Simulation summary

Within GGA-PBEsol, Ag2CuAl (Cm, No. 8) (Cm chemical order, 100% hetero-pairs) is found to have a near-Fermi-level density of states (DOS, window half-width ≈ 0.4 eV) of 0.267 states/eV per atom.
Within GGA-PBEsol, Nb2C (Pnma, No. 62) (+1.6% uniaxial deformation along [010], cell otherwise fixed) is found to have a near-Fermi-level density of states (DOS, window half-width ≈ 0.4 eV) of 0.479 states/eV per atom, a total energy per atom referenced to zero strain of 4.255 meV atom⁻¹ and an applied uniaxial stress (σ > 0 for tension) of 6.570 GPa.
HfIr3Rh3As4 (Amm2, No. 38) (-1% (100) biaxial strain) was studied in rev-vdW-DF2, where its near-Fermi-level density of states (DOS, window half-width ≈ 0.4 eV) equals 0.517 states/eV per atom, its total energy per atom referenced to zero strain equals 1.810 meV atom⁻¹ and its mean in-plane stress (negative in compression) equals -1.872 GPa.
Within LDA, VCuI2F (P2/m, No. 10) (constrained to the VCuBr2F lattice) (remark: doubtful) is found to have a near-Fermi-level density of states (DOS, window half-width ≈ 0.4 eV) of 0.466 states/eV per atom.
WReS3Se (P3m1, No. 156) was studied in GGA-PBE, where its near-Fermi-level density of states (DOS, window half-width ≈ 0.4 eV) equals 0.406 states/eV per atom.
Within GGA-PBEsol, pyrite-type PtSb2 (Pa-3, No. 205) is found to have a near-Fermi-level density of states (DOS, window half-width ≈ 0.4 eV) of 0.173 states/eV per atom, a polycrystalline shear modulus in the Voigt-Reuss-Hill approximation of 62.31 GPa, a Young's modulus (Voigt–Reuss–Hill average) of 159.7 GPa, an elastic constant C11 of 237.7 GPa, an elastic constant C12 of 63.68 GPa and an elastic constant C44 of 49.71 GPa. Measurements on PtSb2 (Pa-3) find a C11 of 260 GPa (pyrite, single crystal, 298 K, ultrasonic pulse-echo), a C12 of 68 GPa (pyrite, single crystal, 298 K, ultrasonic pulse-echo) and a C44 of 59 GPa (pyrite, single crystal, 298 K, ultrasonic pulse-echo).
Within GFN1-xTB (tight binding), Si7C3Ge4 (R3m, No. 160) is found to have a near-Fermi-level density of states (DOS, window half-width ≈ 0.4 eV) of 0.095 states/eV per atom.
HfZr2TiSe8 (P2/m, No. 10) (-1% (100) biaxial strain) was studied in vdW-DF-cx, where its near-Fermi-level density of states (DOS, window half-width ≈ 0.4 eV) equals 0.193 states/eV per atom.
NbMo3S7Se (P3m1) was studied in r²SCAN, where its near-Fermi-level density of states (DOS, window half-width ≈ 0.4 eV) equals 0.189 states/eV per atom.
Co3NiSi8 (Pm-3m, No. 221) (P = 16 GPa) was studied in r²SCAN, where its near-Fermi-level density of states (DOS, window half-width ≈ 0.4 eV) equals 0.259 states/eV per atom.
HfZr3Mo2N6 (P-3m1) (+1% biaxial strain in the (11-20) plane, other dimensions held) was studied in GGA-PBE, where its near-Fermi-level density of states (DOS, window half-width ≈ 0.4 eV) equals 0.421 states/eV per atom.
Zr2CN (P-3m1, No. 164) was studied in LDA, where its near-Fermi-level density of states (DOS, window half-width ≈ 0.4 eV) equals 0.231 states/eV per atom.
Within SCAN, Hf4CN3 (C2/m, No. 12) (C2/m chemical order, 42% hetero-pairs) is found to have a near-Fermi-level density of states (DOS, window half-width ≈ 0.4 eV) of 0.244 states/eV per atom.
Ti4W3IrSi8 (Pm, No. 6) (+3% uniaxial deformation along [010], cell otherwise fixed) was studied in r²SCAN, where its near-Fermi-level density of states (DOS, window half-width ≈ 0.4 eV) equals 0.584 states/eV per atom, its total energy per atom referenced to zero strain equals 9.323 meV atom⁻¹ and its applied uniaxial stress (σ > 0 for tension) equals 6.948 GPa.
cubic spinel Mn3O4 (Fd-3m, No. 227) was studied in GGA-PBE, where its near-Fermi-level density of states (DOS, window half-width ≈ 0.4 eV) equals 0.643 states/eV per atom, its near-E_F spin polarization equals 69.87 % and its largest atomic spin magnetic moment equals 3.567 Bohr magnetons. As measured, Mn3O4 (I41/amd) has an ordered moment of 4.65 μB (for Mn, the largest, on the Mn²⁺ site, at 4.2 K, by neutron diffraction).
Nb7WCN5 (Amm2, No. 38) was studied in r²SCAN, where its near-Fermi-level density of states (DOS, window half-width ≈ 0.4 eV) equals 0.396 states/eV per atom.
Within r²SCAN, CeC3O6H3 (R3m, No. 160) (+1% (0001) biaxial strain) is found to have a near-Fermi-level density of states (DOS, window half-width ≈ 0.4 eV) of 0.220 states/eV per atom, a near-E_F spin polarization of 100 % and a largest atomic spin magnetic moment of 0.965 Bohr magnetons.
Within GGA-PBEsol, W3Mo5N8 (P3m1, No. 156) (P = 2 GPa) is found to have a near-Fermi-level density of states (DOS, window half-width ≈ 0.4 eV) of 0.371 states/eV per atom.
Within GGA-PBEsol, BaPtSi (P213, No. 198) is found to have a near-Fermi-level density of states (DOS, window half-width ≈ 0.4 eV) of 0.270 states/eV per atom.
Within LDA, Si8Ge7C (F-43m) (+2% biaxial strain in the (001) plane) is found to have a near-Fermi-level density of states (DOS, window half-width ≈ 0.4 eV) of 0.109 states/eV per atom, a total energy per atom referenced to zero strain of 7.666 meV atom⁻¹ and a mean in-plane stress (negative in compression) of 3.146 GPa.
AuCuSn2 (P-31m, No. 162) (uniaxial strain ∥ [1-100]: +1.2%) was studied in GGA-PBEsol, where its near-Fermi-level density of states (DOS, window half-width ≈ 0.4 eV) equals 0.343 states/eV per atom, its total energy per atom referenced to zero strain equals 0.522 meV atom⁻¹ and its applied uniaxial stress (σ > 0 for tension) equals 0.700 GPa.
Within revPBE, Zr5CrN6 (Pmmm, No. 47) (constrained to the Zr5TiN6 lattice) is found to have a near-Fermi-level density of states (DOS, window half-width ≈ 0.4 eV) of 0.326 states/eV per atom, a near-E_F spin polarization of 8.70 % and a largest atomic spin magnetic moment of 2.604 Bohr magnetons.
Within LAK, Co2AuCu3Sn6 (P312, No. 149) (uniaxial strain ∥ [11-20]: +3.6%) is found to have a near-Fermi-level density of states (DOS, window half-width ≈ 0.4 eV) of 0.453 states/eV per atom.
Within GGA-PBE, Sb3O7F (Cmmm, No. 65) (remark: doubtful) is found to have a near-Fermi-level density of states (DOS, window half-width ≈ 0.4 eV) of 0.073 states/eV per atom.